Simulation summary

At the PET-OMat-S (machine-learned potential) level, the cobalt silicide Co₅Si [Cmmm, no. 65] shows a mean atomic volume of 10.7 Å^3/atom.
At the rigid-ion Morse (force field) level, SrTiSi₂O₇ [Cmcm, no. 63] (+0.75% [001] uniaxial strain) shows a mean atomic volume of 12.4 Å^3/atom.
According to GGA-PBEsol, MgCd3Zr4Zn4 [I4mm] has a mean atomic volume of 18.8 Å^3/atom.
According to LDA, Ni₂AuSn intermetallic [Fm3̄m, no. 225] has a mean atomic volume of 13.8 Å^3/atom.
According to GGA-PBEsol, MoNi₅ intermetallic [Cmmm, no. 65] (at a pressure of 2 GPa) has a mean atomic volume of 11.0 Å^3/atom.
At the GGA-PBEsol level, the nickel hafnium nitride NiHfN₂ [I4₁/amd, no. 141] (remark: not the ground state; doubtful) shows a mean atomic volume of 10.1 Å^3/atom.
According to r²SCAN, Al₃P₂Sb [I4̄m2, no. 119] ((001) plane strained biaxially by +1%) has a mean atomic volume of 23.4 Å^3/atom.
At the r²SCAN level, ordered ZrCu₂Si₁.₅Ge₀.₅ [Amm2, no. 38] shows a mean atomic volume of 14.5 Å^3/atom.
According to GGA-PBEsol, LaCuSeTe [R3̄m, no. 166] has a mean atomic volume of 26.1 Å^3/atom.
At the PET-OMAD-S (machine-learned potential) level, 9R-ZnS shows a mean atomic volume of 19.2 Å^3/atom. When ZnS (P63mc) is measured, the volume is 19.81 Å³/atom (diffraction).
According to r²SCAN, PbGe₂Te₃ [Cm, no. 8] ((001) plane strained biaxially by -2%) has a mean atomic volume of 32.0 Å^3/atom.
At the r2SCAN+SOC level, MoPt₂ intermetallic [Immm, no. 71] (-1% [010] uniaxial strain) shows a mean atomic volume of 15.0 Å^3/atom. In the lab, unstrained MoPt2 (Immm) shows a volume of 14.77 Å³/atom (diffraction).
At the WC level, Ba3SrO4 [Pm-3m] shows a mean atomic volume of 20.1 Å^3/atom.
At the PET-OMAD-S (machine-learned potential) level, MgCd₅S₂Te₄ [P3m1, no. 156] (at a pressure of 6 GPa) shows a mean atomic volume of 27.5 Å^3/atom.
According to EAM (force field), MgPtCu4 [F-43m] has a mean atomic volume of 13.7 Å^3/atom.
At the r²SCAN level, the potassium silver zinc oxide KAgZn₃O₄ [Cm, no. 8] shows a mean atomic volume of 13.5 Å^3/atom.
According to GGA-PBEsol, Pb₂Fe₂OS₂F₂ [I4/mmm, no. 139] ((001) plane strained biaxially by -1%) has a mean atomic volume of 15.6 Å^3/atom.
At the r2SCAN+D3(BJ) level, BaMgIn₂ intermetallic [Fm3̄m, no. 225] shows a mean atomic volume of 29.4 Å^3/atom.
According to GGA-PBEsol, the lanthanum platinum oxide La₄Pt₃O₈ [I4/mmm, no. 139] has a mean atomic volume of 14.5 Å^3/atom.
According to GGA-PBEsol, the lanthanum silver fluoride LaAgF₄ [P4/mmm, no. 123] has a mean atomic volume of 15.7 Å^3/atom.
At the MACE-MPA-0 (machine-learned potential) level, ordered MgHfAs₀.₅P₁.₅ [Pm, no. 6] shows a mean atomic volume of 19.1 Å^3/atom.
At the GGA-PBEsol level, the strontium gallium oxide SrGa₂O₄ [Pnma, no. 62] shows a mean atomic volume of 11.0 Å^3/atom. As measured, SrGa2O4 (P21/c) has a volume of 14.42 Å³/atom (diffraction).
At the vdW-DF3-opt2 level, the strontium zirconium oxide Sr₆ZrO₈ [Fm3̄m, no. 225] shows a mean atomic volume of 17.3 Å^3/atom.
According to PET-OMAD-S (machine-learned potential), Cu₂HgSnSe₂Te₂ [C2, no. 5] has a mean atomic volume of 26.7 Å^3/atom.
At the MS1 level, Pt₂Zn₂Ga intermetallic [P3̄m1, no. 164] shows a mean atomic volume of 16.0 Å^3/atom.
According to r²SCAN, Ba₂AuIn₃ intermetallic [Cm, no. 8] has a mean atomic volume of 31.1 Å^3/atom.
At the PET-MAD-S 1.6 (machine-learned potential) level, the strontium silver aluminum germanide SrAg₂AlGe [C2, no. 5] shows a mean atomic volume of 21.7 Å^3/atom.
According to optB86b-vdW, Nb3Sb [Pm-3n] has a mean atomic volume of 18.3 Å^3/atom. When Nb3Sb (Pm-3n) is measured, the volume is 18.24 Å³/atom (diffraction).
At the HSE level, Co2RhNi3Mg6 [Immm] (+1% biaxial strain in the (001) plane) shows a mean atomic volume of 13.9 Å^3/atom.
According to HSE06+D3(BJ), Hf₂SnSSe₅ [Cm, no. 8] has a mean atomic volume of 23.9 Å^3/atom.
At the r²SCAN level, the titanium aluminum carbide Ti₃AlC [Pm3̄m, no. 221] shows a mean atomic volume of 14.5 Å^3/atom.
According to GGA-PBEsol, MgGeN₂ [P3m1, no. 156] (-1% [0001] uniaxial strain) has a mean atomic volume of 11.9 Å^3/atom.